With r²SCAN+U, we obtain for NdCu3Ga4O12 (Im-3) a density of 6.80 g/cm³ and an energy above competing phases of 32 meV/atom.
With DFT (r2SCAN), we obtain for a NbGaSi(101) slab (Cmcm) a work function of 4.26 eV.
With DFT (r2SCAN), we obtain for Ca6ZrO8 (Fm-3m) an energy of formation of -3.33 eV per atom.
With r²SCAN+rVV10, we obtain for wurtzite CdS a volume of 25.1 Å³ per atom. When it is measured, the volume is 25.12 Å³/atom (diffraction).
Calculations on a neutral V_N center in MgSnN2 (Pna21) with r²SCAN with the RPA's correction yield an energy of a vacancy of N with the RPA's correction of 2.09 eV.
Calculations on CaH (R-3m) with rev-vdW-DF2 yield a net moment of 0.00 μB per atom.
With DFT (r2SCAN), we obtain for Fe5Co3 (Im-3m) an energy of formation of -0.18 eV per atom.
Calculations on Hf2Mn (I4/mcm) with r²SCAN+rVV10 yield a net moment of 0.00 μB per atom.
With DFT (r2SCAN), we obtain for a Ca3In2Ge3(201) slab (Pnma) a work function of 3.01 eV.
With DFT (r2SCAN), we obtain for Mg2Si5N8 (P21) a volume of 11.5 Å³ per atom.
Calculations on the (001) surface of Hf2TiN3 (I4/mmm) with PET-MAD, on structures that it relaxed and DFT didn't (remark: on (001), O next to Hf, H to N) yield an energy of H2O's fragments side by side by a learned potential, which relaxed the structures of -0.21 eV.
Calculations on Cs2ZnSnTe4 (I-42m) with hybrid DFT (HSE06) yield a theoretical band gap of 1.54 eV.
With hybrid DFT (HSE06), we obtain for FeHf14ZrO32 (P1) a theoretical band gap of 1.65 eV.
Calculations on Hf7Ru(P2O7)8 (P1) with PBE0 (remark: the magnetic order is undecided) yield a largest atomic moment of 1.17 μB and a magnetisation of 0.02 T.
With r²SCAN+rVV10, we obtain for ZrWO4 (P2/c) a net moment of 0.00 μB per atom.
Calculations on Cu2HgSnSe3S (Cm) with DFT (r2SCAN) yield a volume of 23.8 Å³ per atom.
Calculations on Al7HfTa16O48 (Fmmm) with r²SCANh yield a largest atomic moment of 0.24 μB and a magnetisation of 0.01 T.
Calculations on YCuW2O8 (P2/c) (spin polarization neglected) with hybrid DFT (HSE06) yield a theoretical band gap of 2.45 eV.
Calculations on a NaAlMo2O8(001) slab (C2/c) (atoms: as cut, against: CdTe) with r²SCAN+rVV10 yield a semilocal ionisation energy of 6.77 eV and a semilocal electron affinity of 2.53 eV.
Calculations on a Sc3TeSe(100) slab (P21/m) with DFT (r2SCAN) yield a work function of 2.93 eV.
With RPBE, we obtain for a 1T-PdTe2(0001) slab an adsorption energy of H by RPBE of 0.57 eV, an adsorption energy of S by RPBE of 0.57 eV and an adsorption energy of H less that of S by RPBE of 0.00 eV.
Calculations on KNiSbO4 (Cm) with r²SCAN+U yield a net moment of 0.00 μB per atom.
With DFT (PBEsol), we obtain for Ta3C (R-3m) a net moment of 0.00 μB per atom.
With HSEsol, we obtain for GaGeO3 (P-31m) a volume of 12.2 Å³ per atom.